Simulation summary

We ran r2SCAN on Al1 H6 Na2 Rb1 (No. 146) and found that its r²SCAN bandgap excluding SOC is 3.16 eV. We ran r2SCAN on Ag1 As2 Cs1 Si1 (No. 67) and found that its r²SCAN bandgap excluding SOC is 0.79 eV. When N2 Sr1 Th1 (No. 166) is calculated with r2SCAN, the r²SCAN bandgap excluding SOC is 1.23 eV. We ran r2SCAN on Cu1 Hf2 La1 N4 (No. 63) and found that its r²SCAN bandgap excluding SOC is 0.43 eV. When Bi1 Ga1 Mg2 O6 (No. 146) is calculated with r2SCAN, the r²SCAN bandgap excluding SOC is 1.84 eV. We ran r2SCAN on C3H3CsN2O3S (No. 14) and found that its r²SCAN bandgap excluding SOC is 4.97 eV. When O6 P2 Rb2 Sr1 (No. 12) is calculated with r2SCAN, the r²SCAN bandgap excluding SOC is 5.36 eV. We ran r2SCAN on C16H21BrO (P21) and found that its r²SCAN bandgap excluding SOC is 3.80 eV. When C6H15BaO13P3 (No. 2) is calculated with r2SCAN, the r²SCAN bandgap excluding SOC is 4.04 eV. When Li2BaSnSe4 (I-42m) is calculated with r2SCAN, the r²SCAN bandgap excluding SOC is 2.08 eV. When Li2BaSnSe4 (I-42m) is measured, the band gap is 2.18 eV (powder). We ran r2SCAN on Ba2 F8 Ge1 (No. 12) and found that its r²SCAN bandgap excluding SOC is 7.10 eV. We ran r2SCAN on Ca2BiTaO6 (Cmc21) and found that its r²SCAN bandgap excluding SOC is 3.65 eV. When O3 Pb2 (No. 63) is calculated with r2SCAN, the r²SCAN bandgap excluding SOC is 1.28 eV. We ran r2SCAN on K6Si2O7 (P21/c) and found that its r²SCAN bandgap excluding SOC is 4.26 eV. When Bi2 Cl2 Se1 (No. 12) is calculated with r2SCAN, the r²SCAN bandgap excluding SOC is 0.90 eV. We ran r2SCAN on CaAl2Br8 (C2/m) and found that its r²SCAN bandgap excluding SOC is 4.63 eV. We ran r2SCAN on F6 O2 Sb1 V1 (No. 2) and found that its r²SCAN bandgap excluding SOC is 3.54 eV. We ran r2SCAN on C14H10N2 (No. 14) and found that its r²SCAN bandgap excluding SOC is 2.71 eV. We ran r2SCAN on TlHgIF2 (P21/m) and found that its r²SCAN bandgap excluding SOC is 1.66 eV. We ran r2SCAN on Zr6AsCl15 (Im-3m) and found that its r²SCAN bandgap excluding SOC is 1.49 eV. We ran r2SCAN on Al2 Cl8 Zn1 (No. 12) and found that its r²SCAN bandgap excluding SOC is 4.94 eV. We ran r2SCAN on Ca10AlTi8TaSi10O50 (P-1) and found that its r²SCAN bandgap excluding SOC is 3.33 eV. We ran r2SCAN on CaSnCl4 (C2/m) and found that its r²SCAN bandgap excluding SOC is 3.25 eV. When F9 K1 S2 (No. 2) is calculated with r2SCAN, the r²SCAN bandgap excluding SOC is 4.29 eV. When Li4 N2 Yb1 (No. 141) is calculated with r2SCAN, the r²SCAN bandgap excluding SOC is 0.08 eV. When Br1 Mg1 O2 Sb1 (No. 11) is calculated with r2SCAN, the r²SCAN bandgap excluding SOC is 3.20 eV. When Li1 O12 Ta1 Te3 (No. 1) is calculated with r2SCAN, the r²SCAN bandgap excluding SOC is 2.47 eV. We ran r2SCAN on Ag5ScF8 (C2) and found that its r²SCAN bandgap excluding SOC is 1.36 eV. We ran r2SCAN on Na2Pb2InBr7 (Imm2) and found that its r²SCAN bandgap excluding SOC is 2.41 eV. When C13H15F3N2OS (No. 4) is calculated with r2SCAN, the r²SCAN bandgap excluding SOC is 3.95 eV. We ran r2SCAN on Cl2 Si1 Y2 (No. 164) and found that its r²SCAN bandgap excluding SOC is 0.09 eV. When Br1 Hg1 In1 S1 (No. 156) is calculated with r2SCAN, the r²SCAN bandgap excluding SOC is 1.51 eV.